DFT results

compound  space group  theory  remark  calculated bandgap [eV]  experiment
magnesium zinc arsenide MgZn₂As₂  #164  HSE06 hybrid DFT  -  0.70  -
Mg₂Ge₃O₈  #186  G0W0 with spin-orbit coupling  -  5.78  -
4H-gallium selenide  -  r2SCAN+D4  -  1.49  GaSe (P63mc): band gap = 2.3 eV (film, 3 layers, 77 K, scanning tunnelling spectroscopy)
MgHgSi2P4  I-4  HSE06 hybrid DFT  -  2.18  -
AgAl3As2Te2  P-4m2  HSE06 with spin-orbit coupling  -  1.46  -
LiV3O8  P21/m  r2SCAN meta-GGA  -  1.89  -
Hf₂AlC MAX phase  -  DFT (PBEsol)  -  0.00  -
HgAu₂SiSe₃S  #8  HSE06 hybrid DFT  -  1.20  -
cesium samarium cadmium telluride CsSmCdTe₃  #63  HSEsol  4f levels left out  2.08  -
Zn2(BO3)(OH)  P21  an optimally tuned hybrid with spin-orbit coupling  -  6.82  band gap = 5.33 eV (powder, 295 K, diffuse reflectance)
Sb₃O₄F  #13  TASK  -  3.75  -
nickel rhodium germanide NiRhGe  #62  r2SCAN+rVV10  -  0.00  -
calcium palladium germanide CaPdGe₂  #63  r2SCAN meta-GGA  -  0.00  -
CuMg2InSe4  I-42m  DD-r2SCANH with spin-orbit coupling  -  2.12  -
scandium aluminate perovskite  -  GW (G₀W₀@r2SCAN)  -  7.67  -
zirconium tin oxide ZrSnO₄  #65  DD-r2SCANH with spin-orbit coupling  -  4.91  -